Simulation summary

| Crystal | System | Method | Volume [Å³ per atom] | experiment |
|---|---|---|---|---|
| zinc blende InP | biaxial ε∥ = -1.5%, (001) plane | GFN1-xTB (tight binding) | 26.3 | unstrained InP (F-43m): volume = 25.03 Å³/atom (diffraction) |